[DFT (PBEsol)] FeSi2 (Cmce): mean atomic volume = 12.2 Å3/atom [observed: volume 12.54 Å³/atom (diffraction)]